First-principles data

trigonal Bi2Fe2K2O7 (space group No. 164) was studied in DFT-r2SCAN, where its magnetic moment equals 0.00 μB/atom.
rock-salt AgBr (space group Fm-3m) was studied in GFN1-xTB (tight binding), where its volume equals 25.1 Å³/atom. In the lab, it shows a volume of 24.07 Å³/atom (diffraction).
tetragonal C2NbTa (space group No. 123) was studied in DFT (LDA), where its volume equals 10.8 Å³/atom.
Within PET-OMat-S (machine-learned potential), monoclinic Mo5N8W3 (space group No. 12) is found to have a formation energy of -0.41 eV/atom.
Within DFT-PBEsol, cubic CoO3Sr (+0.5% biaxial strain in the (001) plane) is found to have a density of 5.947 g/cm³, a mean distance to the nearest neighbour of 2.047 Å, a shortest distance from Sr to its first shell of neighbours of 2.674 Å, a longest distance from Sr to its first shell of neighbours of 2.687 Å and a strain normal to the (001) plane of -0.505 %. Measurements on unstrained CoO3Sr (perovskite, Pm-3m) find a density of 5.605 g/cm³ (from unit-cell volume).
Within DFT-PBEsol, orthorhombic AsMg2O5 (space group No. 58) (-3% uniaxial strain along [010], other dimensions held) is found to have a theoretical band gap of 0.00 eV.
Within DFT-PBEsol, tetragonal AgH8Li3N4 (space group No. 82) (+3% biaxial strain in the (001) plane) is found to have a volume of 8.6 Å³/atom.
Within r²SCAN+D3(BJ), monoclinic Mo3S6Se2W (space group No. 8) (+1.5% biaxial strain in the (100) plane) is found to have a theoretical band gap of 0.72 eV.
BN (space group P-6m2) was studied in DFT-r2SCAN (remark: doubtful: it includes the strain energy of another functional's geometry), where its energy relative to the P63/mmc structure equals -1.83 meV/atom.
Within DFT-r2SCAN, Ag3In (space group P-6m2) is found to have an elastic constant C13 of 67.49 GPa, an elastic constant C33 of 135.8 GPa, an elastic constant C44 of 27.55 GPa, a Poisson's ratio (Hill average) of 0.377, a longitudinal speed of sound in a polycrystal of 3.445 km/s and a transverse speed of sound in a polycrystal of 1.530 km/s.
Within DFT-r2SCAN, orthorhombic N3NbTaV (space group No. 38) is found to have a volume of 10.1 Å³/atom.
tetragonal CdMg2O4Zn (space group No. 115) was studied in PBE+D3, where its electron effective mass equals 0.25 m_e.
Within HSE03, monoclinic Al2CdMgO8Sc2 (space group No. 6) (on the lattice of Sc2MgCdGa2O8) is found to have a theoretical band gap of 4.11 eV.
Within DFT-PBEsol, orthorhombic Ge4SiSn (space group No. 44) is found to have a lattice constant a of 4.088 Å, a lattice constant b of 4.104 Å, a lattice constant c of 17.33 Å, a density of 4.994 g/cm³, a mean distance to the nearest neighbour of 2.480 Å and a shortest distance from Si to its first shell of neighbours of 2.443 Å.
orthorhombic MgO4Zn3 (space group No. 38) was studied in rigid-ion Morse (force field), where its volume equals 12.3 Å³/atom.
BAlNP (space group R3m) was studied in DFT-r2SCAN, where its theoretical smallest direct gap equals 2.041 eV.
Within DFT-r2SCAN, monoclinic Ru6Ta5Ti (space group No. 10) (-3% biaxial strain in the (010) plane, other dimensions held) is found to have a density of states within about 0.4 eV of the Fermi level of 0.534 states/eV per atom, an energy relative to the unstrained cell of 58.44 meV/atom and a mean in-plane stress, positive in tension of -21.27 GPa.
Within DFT-PBEsol, Li4HgGeO4 (space group C2/m) (at 6 GPa) is found to have a longest distance from Hg to its first shell of neighbours of 1.993 Å and a change in volume of -7.014 %.
Within revPBE, Pb2SrIrO6 (space group Fm-3m) is found to have a density of states within about 0.2 eV of the Fermi level of 0.649 states/eV per atom.
orthorhombic AsIn3P2 (space group No. 44) was studied in DFT-PBE, where its elastic Debye temperature equals 268.7 K.
Within rSCAN, MnP-type NiSi (space group Pnma) (-2% biaxial strain in the (001) plane) is found to have a density of states within about 0.2 eV of the Fermi level of 0.286 states/eV per atom.
Within PBE+D3(BJ), trigonal Ga6S2Se3Te (space group No. 150) (-2.4% biaxial strain in the (0001) plane) (remark: doubtful) is found to have an energy relative to the unstrained cell of 10.91 meV/atom.
β-N4Si3 (space group No. 176) was studied in DFT-PBE, where its volume equals 10.6 Å³/atom. Experiment gives it a volume of 10.39 Å³/atom (150 K, diffraction).
Within GFN1-xTB (tight binding), trigonal Ge3Si2Sn (space group No. 156) (-1.5% uniaxial strain along [1-100], other dimensions held) is found to have an energy relative to the unstrained cell of 1.984 meV/atom and a uniaxial stress, positive in tension of -1.612 GPa.
orthorhombic GeNi (+0.75% biaxial strain in the (001) plane) was studied in DFT-PBE, where its lattice constant a equals 5.439 Å, its lattice constant b equals 3.510 Å, its lattice constant c equals 5.797 Å, its density equals 7.882 g/cm³, its mean distance to the nearest neighbour equals 2.360 Å and its shortest distance from Ni to its first shell of neighbours equals 2.360 Å. As measured, GeNi (Pnma) has a = 5.4, b = 3.45, c = 5.85 Å (powder, X-ray diffraction, on the paper's own axes).
trigonal MgSe3Te3Zn5 (space group No. 156) was studied in DFT-PBEsol, where its elastic constant C13 equals 31.35 GPa, its elastic constant C33 equals 100.3 GPa, its elastic constant C44 equals 17.06 GPa, its Poisson's ratio (Hill average) equals 0.319, its longitudinal speed of sound in a polycrystal equals 3.972 km/s and its transverse speed of sound in a polycrystal equals 2.050 km/s.
trigonal Cd4Mg2S3Se3 (space group No. 156) (at 8 GPa) was studied in GLLB-SC, where its theoretical band gap equals 2.44 eV.
Within DFT (LDA), ZrPtSe4 (space group P2/m) (at 2 GPa) is found to have a density of states within about 0.2 eV of the Fermi level of 0.107 states/eV per atom.
SnPbSSe (space group R3m) was studied in DFT-r2SCAN (remark: doubtful), where its lattice constant c equals 20.98 Å.
orthorhombic B8Fe3Os (space group No. 38) was studied in DFT (LDA), where its volume equals 7.7 Å³/atom.
orthorhombic CRe2SiY (space group No. 63) was studied in DFT-PBEsol, where its longest distance from Y to its first shell of neighbours equals 2.703 Å.
Within MACE-MPA-0 (machine-learned potential), hexagonal Pb3SeTe2 (space group No. 187) is found to have a volume of 34.0 Å³/atom.